{"formula": "ScGaAl", "sg": "P4/nmm", "xc": "DFT (PBEsol)", "room-temperature resistivity [μΩ cm]": 24.3}
{"formula": "SrCaAuSb", "sg": "F4̄3m", "case": "uniaxial strain ∥ [100]: +1.5%", "xc": "GW (G₀W₀@HSE06)", "calculated minimum direct energy gap [eV]": 0.714}
{"formula": "anhydrite (CaSO4)", "sg": "Cmcm", "expt.": "volume = 12.72 Å³/atom (diffraction)", "xc": "DFT (PBEsol)", "volume [A^3/atom]": 12.6}
{"formula": "Ga₃InNAs₃", "sg": "Amm2", "xc": "HSE06 hybrid DFT", "formation energy per atom [eV per atom]": -0.09}
{"formula": "In₂AlP₂As", "sg": "I4̄m2", "case": "under biaxial strain of +1.6% in the (001) plane, other dimensions fixed", "xc": "PET-OMAD-S+D3(BJ) (machine-learned potential)", "E_strained − E_unstrained [meV atom⁻¹]": 5.798, "⟨σ∥⟩ (tension positive) [GPa]": 2.345}
{"formula": "BaWAs3", "sg": "C2/m", "case": "at 4.5 GPa", "xc": "PET-OMAD-S (machine-learned potential)", "frequency of the lowest Γ-point optical mode (negative values denote imaginary frequencies) [1/cm]": 54.85}
{"formula": "TiReS₃Se", "sg": "P3m1", "xc": "DFT (PBEsol)", "net magnetic moment μ [μB per atom]": 0.10}
{"formula": "YSc₂Cu₃O₆", "sg": "C2/m", "xc": "HLE17", "remark": "doubtful", "CBM effective mass [m₀]": 1.17}
{"formula": "Cd₂Mg₂SSe₃", "sg": "Amm2", "xc": "r2SCAN meta-GGA", "ε∞ (isotropic average)": 5.025, "long-wavelength index of refraction (isotropic average)": 2.242}
{"formula": "InGaTe", "sg": "P3m1", "xc": "DFT-LDA", "bulk modulus K [GPa]": 41}
{"formula": "Cu₂Ga₂STe₃", "sg": "C2", "case": "under biaxial strain of +2% in the (001) plane, other dimensions fixed", "xc": "r2SCAN+SOC", "E_strained − E_unstrained [meV atom⁻¹]": 8.215, "⟨σ∥⟩ (tension positive) [GPa]": 2.520}
{"formula": "NaSrCaInBr₆", "sg": "R3", "xc": "MACE-MPA-0 (machine-learned potential)", "polycrystalline shear modulus in the Voigt-Reuss-Hill approximation [GPa]": 6.33, "E_VRH [GPa]": 17.10, "c11 [GPa]": 27.76, "c12 [GPa]": 16.42, "c13 [GPa]": 15.32, "c33 [GPa]": 23.40}
{"formula": "LaAg₂Al₂", "sg": "I4/mmm", "case": "under 1.5 GPa pressure", "xc": "HSEsol", "remark": "without LO-TO splitting", "highest phonon wavenumber at q = 0 (without LO–TO splitting) [1/cm]": 357}
{"formula": "SO₂", "sg": "P2₁2₁2₁", "xc": "HSE06+BSE", "Eb^exc of the direct-exciton ground state [eV]": 3.613, "energy of the first bright exciton [eV]": 3.309}
{"formula": "AlSiTe3", "sg": "C2/m", "case": "+1% biaxial strain in the (001) plane", "xc": "r2SCAN+rVV10", "frequency of the lowest Γ-point optical mode (negative values denote imaginary frequencies) [1/cm]": 66.49}
{"formula": "Rb₂PbF₂Cl₂", "sg": "I4/mmm", "xc": "SevenNet-l3i5 (machine-learned potential)", "formation energy per atom [eV per atom]": -2.17}
{"formula": "NaInTe2", "sg": "C2", "xc": "PET-MAD-S 1.6 (machine-learned potential)", "bulk modulus K [GPa]": 22}
{"formula": "FePt₂Rh", "sg": "I4̄m2", "case": "under 4 GPa pressure", "xc": "DFT (PBEsol)", "remark": "without LO-TO splitting", "highest phonon wavenumber at q = 0 (without LO–TO splitting) [1/cm]": 214}
{"formula": "Rb₂NaInBr₄", "sg": "P2/m", "xc": "DFT (PBEsol)", "remark": "without LO-TO splitting", "highest phonon wavenumber at q = 0 (without LO–TO splitting) [1/cm]": 125}
{"formula": "Be₂CdZnS₄", "sg": "P3m1", "xc": "GAM", "orientationally averaged effective hole mass (harmonic average) [m₀]": 0.711, "polycrystalline shear modulus in the Voigt-Reuss-Hill approximation [GPa]": 32.97, "E_VRH [GPa]": 85.02, "c11 [GPa]": 105.5, "c12 [GPa]": 44.92}
{"formula": "Mg₄TaNbN₆", "sg": "Cm", "case": "under 10 GPa pressure", "xc": "SCAN+rVV10", "calculated electronic band gap [eV]": 2.04}
{"formula": "InSnSb", "sg": "F4̄3m", "xc": "r2SCAN+rVV10+SOC", "volume [A^3/atom]": 31.6}
{"formula": "AuPd", "sg": "I4₁/amd", "case": "constrained to the PtPd lattice", "xc": "DFT-LDA", "average DOS within approximately ±0.2 eV of the Fermi level [states/eV per atom]": 0.753}
{"formula": "Mg₃ZnGe₈", "sg": "R3̄m", "xc": "DFT (PBEsol)", "remark": "without LO-TO splitting", "highest phonon wavenumber at q = 0 (without LO–TO splitting) [1/cm]": 279}